With sX-LDA, we obtain for Li$_2$Ge$_2$Se$_3$ in C2/m a calculated band gap of 0.95 eV.

With B3PW91, we obtain for brookite TiO$_2$ in Pbca (uniaxially strained by +1.5% along [100]) a calculated band gap of 4.02 eV. When unstrained TiO2 (brookite, Pbca) is measured, the band gap is 3.12 eV.

Calculations on FeCo$_3$ in P4/mmm with HISS (remark: not the ground state) yield a calculated band gap of 0.00 eV.

With HSEsol+SOC, we obtain for BaPt$_2$As in I$\bar{4}$2d a calculated band gap of 0.00 eV.

Calculations on HfRh$_5$ in Cmmm with LAK yield a calculated band gap of 0.00 eV.

With PBEsol+DMFT, we obtain for half-Heusler ErNiSb in F-43m (+1% biaxial strain in the (110) plane) (remark: 4f levels left out) a calculated band gap of 0.00 eV.

Calculations on ScSb3Se4TeS in Pm with HSE06+D3 yield a calculated band gap of 0.72 eV.

Calculations on C$_5$H$_3$At$_2$N in Fmm2 with DD-PBE0 yield a calculated band gap of 4.20 eV.

With TPSSh, we obtain for BeAs2 in C2/c (+1.6% biaxial strain in the (001) plane, other dimensions held) a calculated band gap of 0.96 eV.

With WC, we obtain for chalcopyrite MgSiAs$_2$ (biaxially strained by -4.5% in the (100) plane) a calculated band gap of 0.81 eV. Measurements on unstrained MgSiAs2 (I-42d) find an optical gap of 1.83 eV (at an unstated temperature).

With vdW-DF-cx, we obtain for BaCuPb2 in Cmcm a calculated band gap of 0.00 eV.

With GW (G0W0@r2SCAN), we obtain for MgZrTe$_2$ in P6$_3$/mmc a calculated band gap of 0.49 eV.

With HSE06+D3(BJ), we obtain for BiAs$_2$Te$_3$ in P$\bar{3}$m1 (strained +1.2% in shear between [1$\bar{1}$00] and [0001]) a calculated band gap of 0.00 eV.

Calculations on YHf$_2$Co$_3$ in P4/mmm with PBEsol+DMFT yield a calculated band gap of 0.00 eV.

With PBEsol, we obtain for GaAlAs$_2$ in Cm a calculated band gap of 0.94 eV.

Calculations on BiSCl in Pnma (using the BiSBr cell parameters) with PBE0@PBE yield a calculated band gap of 3.25 eV. Experimentally, unstrained BiSCl (Pnma) has a band gap of 1.89 eV (experimental value quoted from Springer Materials).

With HSE06, we obtain for Ca2HgSn in Fm-3m a calculated band gap of 0.27 eV.

Calculations on CS2 in P42/mnm with rVV10 yield a calculated band gap of 2.60 eV.

With r2SCAN+SOC, we obtain for GaSb in Fm$\bar{3}$m a calculated band gap of 0.00 eV. In experiments on GaSb (cubic, F-43m), the band gap is 0.72 eV (300 K).

Calculations on PtZn$_7$Ag in Fmm2 with HSEsol yield a calculated band gap of 0.00 eV.

With optPBE-vdW, we obtain for MgAl$_2$GeO$_6$ in R3 a calculated band gap of 4.18 eV.

With BEEF-vdW, we obtain for Pt2SSeTe2 in R3m a calculated band gap of 0.00 eV.

Calculations on NiSe2 in C2/m (+2.4% biaxial strain in the (001) plane) with r2SCAN+rVV10 yield a calculated band gap of 0.00 eV.

With r2SCAN, we obtain for ZrTa2Al4 in I4/mmm a calculated band gap of 0.00 eV.